According to DFT (PBEsol), AgAlTe2 [I-42d, no. 122] (pressurized to 4.5 GPa) has a cell volume per atom of 28 Å3/atom. Measurements on AgAlTe2 (I-42d) at ambient pressure find a volume of 29.31 Å³/atom (diffraction). According to r2SCAN meta-GGA, Gd4PtHg2Ga [Pmmm, no. 47] ([010] axis strained uniaxially by -2.25%) has a DOS within ~0.2 eV of E_F of 0.732 states/eV per atom, a degree of spin polarisation around E_F of 21.11 %, a maximum site-projected spin moment of 7.215 μ_B, a strain energy of 1.238 meV atom⁻¹ and a σ (uniaxial, tension positive) of -0.821 GPa. According to optB88-vdW, CaMgSb [I4/mmm, no. 139] ([001] axis strained uniaxially by -1%) has a calculated bandgap energy of 0.0 eV. According to r2SCAN+D3(BJ), GeP2O6F2 [P-3, no. 147] has a calculated bandgap energy of 6.0 eV. At the DFT (PBEsol) level, Ti2WAl3 [Cmmm] shows a cell volume per atom of 15 Å3/atom. According to r2SCAN meta-GGA, Zr2CoSb [P21/m] has an elastic Debye temperature θ_D of 351.9 K. According to r2SCAN meta-GGA, cubic CsPbBr3 [Pm-3m, no. 221] has an elastic stiffness constant C44 of 4.86 GPa, a Voigt-Reuss-Hill Poisson ratio ν_VRH of 0.309, a longitudinal wave velocity of the polycrystalline aggregate of 2.696 km s⁻¹, a polycrystalline transverse sound velocity of 1.417 km s⁻¹ and an elastic Debye temperature θ_D of 136.0 K. Experiment gives CsPbBr3 (Pm-3m) a C44 of 2.45 GPa (at 420 K, by inelastic neutron scattering, on a single crystal). According to DFT (PBEsol), TaW5Mo4 [P4/mmm, no. 123] has a formation energy per atom of 0.0 eV atom⁻¹. At the HSE06 hybrid DFT level, Pb6STe5 [C2/m, no. 12] (-2% isotropic strain within the (010) plane) shows a calculated bandgap energy of 0.9 eV. According to rev-vdW-DF2, Hf2Ta2S5Se3 [P3m1, no. 156] has a formation energy per atom of -1.3 eV atom⁻¹. At the HSE06+D3(BJ) level, Sn2S3Se [C2/m, no. 12] (+2% (001) biaxial strain, out-of-plane dimension fixed) shows a calculated E_g (direct) of 1.719 eV. According to DFT-LDA, LiNCO [R3m, no. 160] has an electron band mass of 0.68 m₀. At the r2SCAN+rVV10 level, Hf2FePtSb2 [I-42d, no. 122] (+2.4% (001) biaxial strain, out-of-plane dimension fixed) (remark: doubtful) shows a hole conductivity effective mass (directional harmonic mean) of 0.394 m₀. At the PET-OMat-S (machine-learned potential) level, CoNi2Sn [P4/mmm] shows a bulk modulus B of 159 GPa. At the DFT (PBEsol) level, Ba4CuAuBi2 [P4/mmm, no. 123] (remark: without LO-TO splitting) shows a highest optical phonon frequency at Γ of 105 cm⁻¹. At the MACE-MPA-0 (machine-learned potential) level, TaCuAl [Imma, no. 74] (remark: without LO-TO splitting) shows a highest optical phonon frequency at Γ of 438 cm⁻¹.